First-principles data

Nd2CuO4 in I4/mmm, no. 139, +0.75% biaxial strain in the (001) plane; DFT (r2SCAN); density of states within about 0.2 eV of the Fermi energy 1.241 states/eV per atom; spin polarization ratio near the Fermi energy 93.34 %; maximum local spin moment 2.827 μB; total energy per atom referenced to zero strain 1.830 meV atom⁻¹; average in-plane stress (σxx + σyy)/2 (tensile > 0) 2.930 GPa; vs experiment: unstrained Nd2CuO4 (I4/mmm): ordered moment = 1.3 μB (for Nd, 0.4 K, neutron diffraction)